DFT results

With RPBE, we obtain for TiV₂Ru₅Ge₂(001) surface (P4/nmm) an adsorption energy of atomic nitrogen at the GGA-RPBE level of 0.00 eV. Calculations on PtGaAl (F4̄3m) with r²SCAN yield an enthalpy of formation of -0.8 eV per atom. With r²SCAN, we obtain for ordered Mg₀.₇₅Zn₀.₂₅O (Cmmm) an enthalpy of formation of -2.6 eV per atom. Calculations on the +1.5%-strained H₃CO–Si(NH)(O)–S–Si–H dimer structure with GGA-PBE yield a strain and steric energy penalty of 0.78 eV per dimer and an ionisation energy of 4.28 eV. Calculations on LaCuSi(101̄2) surface (P6₃/mmc) with r²SCAN yield a work function of 3.3 eV. Calculations on BaGa₂Si₂(103) surface (I4/mmm) with r²SCAN yield a work function of 3.5 eV. Calculations on SiHF2(NHiPr), 450 °C with B3LYP-D3(BJ) yield a reaction energy on the oxide surface of -0.61 eV. With r2SCAN+rVV10, we obtain for rock-salt ScSb (Fm-3m) an enthalpy of formation of -1.1 eV per atom. In the lab, it shows a formation enthalpy of -224 kJ/mol (298 K, direct synthesis calorimetry).